{"formula": "Be8Sn7GeAs12P4", "sg": "P1", "case": "(12-1) surface", "xc": "r2SCAN meta-GGA", "specific surface energy [J/m2]": 0.9}
{"formula": "manganese cobalt germanide (MnCo3Ge2)", "sg": "P-3m1", "xc": "r2SCAN meta-GGA", "volume [A^3/atom]": 12}
{"formula": "Te2SeO7", "sg": "Pmn21", "case": "scheme: MBD, parts: layers", "xc": "HSE06+MBD (on r²SCAN+D4's structures)", "E_exf (HSE06+MBD) [meV Å⁻²]": 34.8}
{"formula": "ordered Zr0.9375Ti0.0625Si", "sg": "Cm", "xc": "r2SCAN meta-GGA", "magnetization M [Bohr magnetons per atom]": 0.0}
{"formula": "Sc3MgAu4", "sg": "R-3m", "xc": "r²SCAN, for its lowest face", "surface energy [J/m2]": 1.17, "work function [eV]": 3.75}
{"formula": "cesium gold tin selenide (CsAuSnSe3)", "sg": "C2/m", "xc": "HSE06 hybrid DFT", "calculated direct band gap [eV]": 1.91, "calculated band gap in the presence of spin-orbit coupling [eV]": 1.82}
{"formula": "titanium tantalum nitride (Ti5TaN6)", "sg": "C2/m", "xc": "r²SCAN+rVV10", "elongation of the equilibrium morphology": 1.01, "equilibrium morphology flatness": 1, "average surface energy of the equilibrium crystal shape [J/m2]": 1.77, "E_form (5 nm NP) [eV/atom]": -1.737, "particle sphericity from the Wulff construction": 0.81}
{"formula": "barium iridium oxide (Ba4IrO6)", "sg": "R-3c", "xc": "r2SCAN meta-GGA", "elongation of the equilibrium morphology": 1.34, "equilibrium morphology flatness": 1, "Wulff area ratio A_{hkl}/A_total for the dominant form [%]": 39, "average surface energy of the equilibrium crystal shape [J/m2]": 0.78, "E_form (5 nm NP) [eV/atom]": -2.274, "particle sphericity from the Wulff construction": 0.933}
{"formula": "alpha″-Fe8N", "xc": "r2SCAN meta-GGA", "volume [A^3/atom]": 11}
{"formula": "strontium tungsten nitride (SrWN3)", "sg": "C2/c", "xc": "r²SCAN+rVV10", "density ρ [g/cc]": 6.51, "E_compound − E_competing phases [meV/atom]": 141, "cohesive energy Ec [eV/atom]": 5.73}
{"formula": "Nb-Ga compound Nb3Ga2", "sg": "P4/mbm", "case": "isolated Po impurity", "xc": "r2SCAN meta-GGA", "solution energy of Po on the Ga site [eV]": 1.73, "enthalpy of solution of Po substituting for Ga at the solubility limit [eV]": 2.26, "Po_Ga defect relaxation volume ΔV_rel [Å3]": 12.0, "solute–vacancy binding energy of Po substituting for Ga [eV]": 1.56}
{"formula": "Ag2BeSiSe4", "sg": "I-4", "case": "neutral Se vacancy (V_{Se}), Se-rich growth conditions", "xc": "r2SCAN meta-GGA", "formation energy [eV]": 2.3}
{"formula": "hafnium aluminum carbide (HfAl4C4)", "sg": "P-3m1", "case": "F interstitial (F_{i})", "xc": "r2SCAN meta-GGA", "binding energy Eb of one inserted F atom [eV]": 1.28, "V(host + one F atom) − V(host) [Å3]": 7.2, "difference in total cell magnetic moment (with minus without one interstitial F atom) [μB]": 0.00}
{"formula": "CsPb2I5", "sg": "I4/mcm", "case": "(001) surface", "xc": "r²SCAN+rVV10", "IP [eV]": 5.0}
{"formula": "Ba8Sr2PdAu3O16", "sg": "P-4m2", "xc": "r2SCAN meta-GGA", "density ρ [g/cc]": 7.27, "E_compound − E_competing phases [meV/atom]": 62, "cohesive energy Ec [eV/atom]": 4.74}
{"formula": "Ca4GeN4", "sg": "P21/c", "case": "interstitial Al", "xc": "a hydrogen-like model (on r²SCAN's band mass)", "remark": "a hydrogen-like estimate", "donor energy level below the bottom of the conduction band [eV]": 0.02}
{"formula": "Sn6GeO8", "sg": "P63mc", "xc": "r2SCAN meta-GGA", "hole polaron level depth (ε_pol − E_VBM) [eV]": 0.87, "hole self-trapping energy [eV]": 0.308}
{"formula": "sodium zinc antimonide (NaZnSb)", "sg": "P6_3/mmc", "xc": "r²SCAN+rVV10", "volume [A^3/atom]": 25, "measured": "NaZnSb (P4/nmm): volume 24.61 Å³/atom (diffraction)"}
{"formula": "lanthanum beryllium aluminum sulfide (La3BeAlS7)", "sg": "P6_3", "case": "(0001)-oriented surface", "xc": "r2SCAN meta-GGA", "specific surface energy [J/m2]": 0.6}
{"formula": "AgAlTe2", "sg": "I-42d", "xc": "r²SCAN+rVV10", "calculated Eg [eV]": 1.7, "measured": "band gap 2.27 eV (chalcopyrite, direct)"}
{"formula": "molybdenum selenide (Mo3Se4)", "sg": "P6_3/m", "xc": "r²SCAN+rVV10", "volume [A^3/atom]": 20, "measured": "Mo3Se4 (R-3): volume 21.06 Å³/atom (diffraction)"}
{"formula": "CNSF5", "sg": "Pnma", "xc": "HSE06 hybrid DFT", "calculated direct band gap [eV]": 7.69}
{"formula": "strontium lead fluoride (Sr3PbF8)", "sg": "I4/mmm", "xc": "r²SCAN+rVV10", "formation energy [eV/atom]": -3.9}
{"formula": "calcium zirconium titanium oxide (Ca8ZrTi7O24)", "sg": "I4/m", "xc": "HSE06 hybrid DFT", "formation energy [eV/atom]": -3.3}
{"formula": "cubic CuSe2", "xc": "r2SCAN meta-GGA", "volume [A^3/atom]": 19, "measured": "CuSe2 (Pnnm): volume 20.40 Å³/atom (diffraction)"}
{"formula": "ZnCo7B16O32", "sg": "C2", "xc": "r²SCAN+U", "density ρ [g/cc]": 4.37, "E_compound − E_competing phases [meV/atom]": 48}
{"formula": "barium palladium germanide (BaPd2Ge)", "sg": "Pmmn", "case": "(001)-oriented surface", "xc": "the study of adsorption in the RPA (on RPBE's orbitals and structures)", "E(top) − E(best other site) for H in the RPA [eV]": 0.61}
{"formula": "tetragonal perovskite NaTaO3", "xc": "r2SCAN meta-GGA", "density ρ [g/cc]": 7.05, "E_compound − E_competing phases [meV/atom]": 8, "cohesive energy Ec [eV/atom]": 6.40, "measured": "NaTaO3 (perovskite type, Pnma): density 7.119 g/cm³ (X-ray cell volume)"}
{"formula": "ordered Hf0.5Ti0.5N", "sg": "P4/mmm", "case": "isolated O impurity", "xc": "r2SCAN meta-GGA", "solution energy of O on the N site [eV]": -4.59, "enthalpy of solution of O substituting for N at the solubility limit [eV]": 0.66, "O_N defect relaxation volume ΔV_rel [Å3]": 1.3}
{"formula": "Sr2Ti2O5Cl2", "sg": "I4/mmm", "xc": "r²SCAN+rVV10", "volume [A^3/atom]": 16}
{"formula": "ScRh3Sb", "sg": "I4mm", "xc": "r2SCAN meta-GGA", "formation energy [eV/atom]": -0.5}
{"formula": "LaZnPO", "sg": "P4/nmm", "xc": "HSE06 hybrid DFT", "calculated direct band gap [eV]": 1.41, "calculated band gap in the presence of spin-orbit coupling [eV]": 1.37, "measured": "band gap 1.5 eV (approximate)"}